DFT results

| compound | space group | system | theory | remark | result | observed |
|---|---|---|---|---|---|---|
| CaNiH3 (calcium nickel hydride) | #166 | Mg at the Ca position (Mg_{Ca}), 1/7 substitution | revTPSS | doubtful: it includes the strain energy of another functional's geometry | substitutional energy 1.68 eV | - |
| MnTiSb2 (manganese titanium antimonide) | #164 | - | DFT-PBE | - | density of electronic states g(E) within roughly 0.2 eV on either side of the Fermi level 0.740 states/eV per atom; average band velocity magnitude at E_F 3.387 10⁵ m/s; near-E_F spin polarization 12.25 %; maximum site-projected spin moment 3.317 μ_B | - |
| Pb2SnSe2Te (010) | #44 | film thickness 6.2 Å | AM05 | - | ionization potential (IP) 4.20 eV | - |
| Au3In | Pmmn | Cd substituting for In, 12.5% Cd | DFT-PBE | - | density of electronic states g(E) within roughly 0.4 eV on either side of the Fermi level 0.289 states/eV per atom | - |
| Al5P3As2 | #8 | neutral As vacancy defect (Vac_{As}) (site 2 of 2), 30-atom host supercell | PBE0 | doubtful | total magnetization of the cell 1 μ_B | - |
| monoclinic Ga2S3 | #9 | Br at the S position (Br_{S}) (site 3 of 3), 1/18 substitution | MACE-MPA-0 (machine-learned potential) | - | substitutional energy -0.31 eV | - |
| TlSe (thallium selenide) | #140 | (101)-oriented surface, film thickness 5.2 Å | HSE03 | doubtful: the cells may differ in a second way, such as a distortion that only some of them made, so their differences needn't come from the stated change | calculated lowest direct band-gap energy E_dir 1.646 eV | bulk TlSe (I4/mcm): smallest direct gap = 1.05 eV (along c, polarised optical measurement) |
| Hf2Zr6C3N5 | #5 | - | PBE+rVV10L | - | calculated electronic band gap 0.00 eV | - |
| CoNiAl2 | P4/mmm | - | DFT-PBEsol | - | density of electronic states g(E) within roughly 0.2 eV on either side of the Fermi level 0.587 states/eV per atom; average band velocity magnitude at E_F 3.558 10⁵ m/s | - |
| cubic CdSe | #216 | - | DFT-PBEsol | - | atomic volume 28.2 Å3/atom | CdSe (P63mc): volume = 28.05 Å³/atom (diffraction) |
| Ti2CrN3 (titanium chromium nitride) | #164 | Nb at the Cr position (Nb_{Cr}), 1/4 substitution | DFT-r2SCAN | - | density of electronic states g(E) within roughly 0.4 eV on either side of the Fermi level 0.384 states/eV per atom; near-E_F spin polarization 1.26 %; total magnetization of the cell 6.909 μ_B; maximum site-projected spin moment 2.513 μ_B | - |
| TiAs | P63/mmc | (11-20) surface, 9.0 Å film | DFT-r2SCAN | - | work function 4.25 eV | - |
| Cu2Cd3Sn3O8 (copper cadmium tin oxide) | #5 | Ag at the Sn position (Ag_{Sn}) (site 2 of 2), 1/6 substitution | PBE+D3 | doubtful: it includes the strain energy of another functional's geometry | substitutional energy 1.25 eV | - |
| TiMo3N4 (titanium molybdenum nitride) | #187 | S at the N position (S_{N}) (next to 3 Mo and 3 Ti), 25% S doping | DFT-r2SCAN | - | density of electronic states g(E) within roughly 0.4 eV on either side of the Fermi level 0.406 states/eV per atom | - |
| Heusler Co2MnGa | - | - | DFT-PBE | - | average band velocity magnitude at E_F 1.903 10⁵ m/s; maximum site-projected spin moment 2.694 μ_B | ordered moment = 3 μB (L21, for Mn) |
| Y2ScInN4 | P4mm | - | DFT-PBEsol | - | θ_D from the mean sound velocity 580.8 K | - |